Crystal	Symmetry	System	Theory	Remark	Result	measured
GaSc5N6	C2/m	-	DFT (PBEsol)	-	length of lattice vector a 16.19 Å; lattice parameter b 3.132 Å; lattice parameter c 5.446 Å	-
ZnHg2STe2	Imm2	(010) slab, film thickness 6.6 Å	DFT (PBEsol)	-	VBM depth below vacuum 4.86 eV	-
SnSi2Ge3	I-4m2	-	DFT (PBEsol)	without LO-TO splitting	maximum zone-center phonon frequency (no LO-TO splitting) 386 cm^-1	-
TlCsClI	P4mm	(110) slab, film thickness 6.8 Å	DFT (r2SCAN)	-	VBM depth below vacuum 5.07 eV	-
HfTa4C5	R-3m	neutral C vacancy (site 1 of 3), 40-atom cell, from the pure elements	PET-MAD-S 1.6 (machine-learned potential)	-	E_form 1.31 eV	-
NiCo2Ta	R-3m	-	SevenNet-0 (machine-learned potential)	-	atomic volume 12.1 Å^3/atom	-
α-gallia	R-3c	neutral Ga vacancy, O-rich environment, 40 atoms per supercell	DFT (PBEsol)	-	E_form 4.51 eV	-
InBiS3	P21/m	(010) slab, film thickness 3.9 Å	HSE06@PBE	-	computed Eg^dir 3.098 eV	InBiS3 (Pnma): band gap 1.3 eV (film, 500 nm, optical absorption)
AlGa2PAs2	P3m1	neutral Ga antisite on the As site (next to 4 Ga), 24-atom simulation cell	DFT-LDA	-	computed ε(lowest unoccupied) − ε(highest occupied) 0.000 eV	-
HAlSe2	Pnma	neutral Se vacancy (3-fold site), 32-atom cell, from the pure elements	DFT (PBE)	doubtful: it includes the strain energy of another functional's geometry	E_form 1.12 eV	-
Li2AgAl	F-43m	(110) surface, 4.4 Å film	DFT (PBEsol)	-	work function Φ 3.39 eV	-
Ag2In3	P-3m1	(10-10) surface, 4.1 Å film	DFT (PBEsol)	-	work function Φ 4.01 eV	-